We ran the Boltzmann equation for a metal (on r²SCAN's electron-phonon coupling, with PBEsol's spin-orbit correction) on Ba8 Pt1 Rh2 (#12) and found that its conduction-electron mean free path at room temperature calculated with r2SCAN plus any correction for spin-orbit interaction is 6.4 nm, its intrinsic (phonon-limited) resistivity ρ at room temperature is 77.23 uOhm cm, its electrical resistivity of a square nanowire 8 nm wide at room temperature (r2SCAN, with any SOC correction) is 133.8 uOhm cm, its r2SCAN Drude scattering time τ of electrons at room temperature, including any SOC correction is 18.5 fs, its resistivity anisotropy ρ_max/ρ_min (r2SCAN, with any spin-orbit correction) is 1.57 and its minimum over directions of the phonon-limited resistivity ρ at room temperature (r2SCAN, with SOC correction if any) is 59.07 uOhm cm. We ran HSE06 on Mn2 Sn1 Te4 (#62) and found that its computed electronic band gap is 0.30 eV. When TiGeAs (P4/nmm) is calculated with r2SCAN, the V/N is 16.6 Å^3/atom. We ran r2SCAN on ordered Hf0.25Zr1.75O3S (#17) (temperature: 300) and found that its r2SCAN-BTE orientationally averaged lattice thermal conductivity at room temperature in the isotopically pure limit is 3.23 W/(m K), its fractional four-phonon contribution to the inverse lifetime of heat-carrying phonons at room temperature from Boltzmann transport theory at the r2SCAN level is 8.8 % and its κ-weighted median phonon MFP (r2SCAN, BTE, 300 K) is 3.4 nm. We ran r²SCAN+rVV10, Reuss's bound at 300 K on hexagonal lithium phosphide and found that its r2SCAN-calculated K_Reuss at room temperature is 38.1 GPa. In experiments on Li3P (P63/mmc), the bulk modulus is 30 GPa (hexagonal Na3As-type, powder, 300 K, XRD pressure-volume data). When Ho4 In2 O9 (#36) is calculated with HSE06, the V/N is 14.1 Å^3/atom. When As1 Au1 Na2 (#63) (temperature: 300) is calculated with derived from AMSET without the carriers' screening of phonons (r²SCAN's bands fitted to HSE06's, with spin-orbit coupling), and from the phonons' Boltzmann equation (r²SCAN+rVV10), the peak n-type ZT at 600 K with the lattice thermal conductivity scaled from 300 K is 0.94. When O4 Ta1 Ti1 (#35) is calculated with r2SCAN (remark: the magnetic order is undecided), the net magnetic moment μ is 0.10 μB per atom. We ran r2SCAN on N5 Sc2 Y1 Zr2 (#166) (spin-orbit: if heavy) and found that its logarithmic average phonon frequency ω_log is 33.5 meV, its intrinsic London penetration depth from r²SCAN, with any correction for spin-orbit coupling is 52 nm, its clean-limit coherence length (r2SCAN, with any SOC correction) is 286 nm, its relative spread of the superconducting gap over the Fermi surface (r2SCAN, with any SOC correction) is 113 % and its r2SCAN λ⟨ω²⟩ with spin-orbit correction where applied is 849 meV². When Bi1 Ir6 Sn5 (#189) is calculated with r2SCAN, the ρ(300 K) is 12.9 uOhm cm. We ran r²SCAN+rVV10 on Ag2 Cs1 I4 Tl1 (#124) and found that its shear elastic modulus is 10 GPa and its Young's modulus (Y) is 25 GPa. We ran Meep, on r²SCAN+rVV10 with the gap of G0W0 from r²SCAN on ordered Hg0.5Cd0.5As2 (#20) (gap: G0W0, wavelength: 365, period: 100, width: 30, height: 150) and found that its ER of the wire-grid polarizer (WGP) at 365 nm is 41.1 dB and its wire-grid transmittance T at λ = 365 nm is 62 %.